Calculated properties

HfO2 in Pmn21
functional: WC
theoretical minimum direct energy gap: 4.093 eV
experiment: HfO2 (phase not stated): smallest direct gap = 5.9 eV

Lu₂BiSbO₈ in C2, No. 5
functional: HISS
theoretical minimum direct energy gap: 3.470 eV

Cd₄Hg₂S₃TeSe₂ in Cm, No. 8, -3.6% biaxial strain in the (001) plane
functional: r2SCAN
remark: doubtful: the gap is so narrow that the bands may be crossed or inverted
theoretical minimum direct energy gap: 0.057 eV

Fr₂K₃I₂Br₃ in C2/m, No. 12
functional: HSE06
theoretical minimum direct energy gap: 4.704 eV
m_h* (harmonic average over directions): 1.675 m_0

ordered PbHf₀.₅Ti₀.₅O₃ in Imm2, No. 44, at 8 GPa
functional: HISS+SOC
theoretical minimum direct energy gap: 3.650 eV

H4GeNCl3 in R3, at 2 GPa
functional: GW (G0W0 from HSE06)
theoretical minimum direct energy gap: 2.658 eV

TiS₂ in P6₃mc, No. 186, +2.4% biaxial strain in the (0001) plane, other dimensions held
functional: HSE12
theoretical minimum direct energy gap: 1.551 eV

InGa4P2As3 in R3m
functional: TASK
theoretical minimum direct energy gap: 1.633 eV

AgLu₂AsSe₂ in I4̄m2, No. 119, on the lattice of AgIn2AsSe2
functional: r2SCAN
theoretical minimum direct energy gap: 1.985 eV

ordered CdS₀.₅Se₀.₅ in P4̄m2, No. 115, +4.5% biaxial strain in the (110) plane, other dimensions held
functional: GW (G0W0 from HSE06)
theoretical minimum direct energy gap: 1.673 eV

TaIrSi in F4̄3m, No. 216
functional: DSH
theoretical minimum direct energy gap: 1.943 eV

Li3MoO3F3 in R3, at 4.5 GPa
functional: HSE06
theoretical minimum direct energy gap: 5.785 eV

CaAl2S4 in I422
functional: GW (G0W0 from HSE06)
theoretical minimum direct energy gap: 5.639 eV
experiment: CaAl2S4 (Fddd): optical gap = 4.83 eV (at 13 K, by optical absorption, on a single crystal)

Al₅NP₄ in I4̄, No. 82
functional: RS-DDH
theoretical minimum direct energy gap: 2.330 eV

Zn₃S₂Te in Imm2, No. 44
functional: GW (G0W0 from r2SCAN)
theoretical minimum direct energy gap: 2.487 eV

KCuF₂ in R3̄m, No. 166
functional: HSE06
theoretical minimum direct energy gap: 4.901 eV